Simulation summary

| crystal | symmetry | system | method | result | expt. |
|---|---|---|---|---|---|
| W2PtSe2Te4 | P3m1 | - | rev-vdW-DF2 | average volume per atom 24.6 Å3/atom | - |
| LaScTaNbO<sub>8</sub> | P2 | - | DFT (PBEsol) | average volume per atom 12.6 Å3/atom | - |
| La<sub>4</sub>Al<sub>3</sub>FeO<sub>12</sub> | Im-3m | - | r2SCAN meta-GGA | maximum site-projected spin moment 0.891 μB | - |
| Cr2As | P4/nmm | -1% biaxial strain in the (001) plane | DFT-LDA | average volume per atom 12.2 Å3/atom | unstrained Cr2As (P4/nmm): volume = 13.64 Å³/atom (diffraction) |
| Hf<sub>3</sub>Zr<sub>2</sub>TiN<sub>6</sub> | Cm | uniaxial strain ε = -1% along [100] | DFT (PBE) | average volume per atom 11.5 Å3/atom | - |
| Ni2Ge | P63/mmc | at 4.5 GPa | DFT (PBEsol) | average volume per atom 11.2 Å3/atom | - |
| Ta<sub>2</sub>WMoS<sub>8</sub> | Cm | under biaxial strain of +2.4% in the (001) plane | r²SCAN+D3(BJ) | lattice parameter along the a axis 25.65 angstrom; b-axis lattice constant 3.330 angstrom; c 5.607 angstrom; theoretical density 6.424 g/cm3; mean nearest-neighbor separation 2.425 angstrom; minimum distance from W to its nearest neighbors 2.404 angstrom | - |
| ordered Ge<sub>0.5</sub>Sn<sub>0.5</sub>Se<sub>2</sub> | - | 2D slab, with the lattice vectors of ZrSnSe<sub>4</sub> | HSE06 hybrid DFT | calculated band gap 0.80 eV | - |
| VZn<sub>2</sub>Al | P4/mmm | under biaxial strain of -1% in the (100) plane | DFT-LDA | minimum optical phonon frequency ω<sub>min</sub> at the Γ point (imaginary modes negative) 171.8 cm-1 | - |
| ordered TiGa<sub>0.5</sub>Al<sub>0.5</sub> | Cmmm | under biaxial strain of -0.75% in the (100) plane | DFT (PBE) | average volume per atom 15.9 Å3/atom | - |
| LaIrGe | I4<sub>1</sub>md | uniaxial strain ε = -0.8% along [001] | DFT (PBEsol) | average volume per atom 22.1 Å3/atom | - |
| B<sub>6</sub>N<sub>5</sub>P | P-6m2 | - | GFN1-xTB (tight binding) | elastic stiffness constant C<sub>44</sub> 2.23 GPa; isotropic Poisson ratio (VRH) 0.301 | - |